YNiAl [No. 189] was studied in revPBE+D3, where its atomic volume equals 17.4 Å3/atom.
Within PBE0, sulvanite-type Cu₃NbSe₄ is found to have an atomic volume of 23.6 Å3/atom.
LaRh [Cmcm] was studied in vdW-DF-cx, where its atomic volume equals 22.7 Å3/atom.
rock-salt YbAs was studied in r2SCAN+D3, where its atomic volume equals 23.6 Å3/atom. Experiment gives it a volume of 23.12 Å³/atom (diffraction).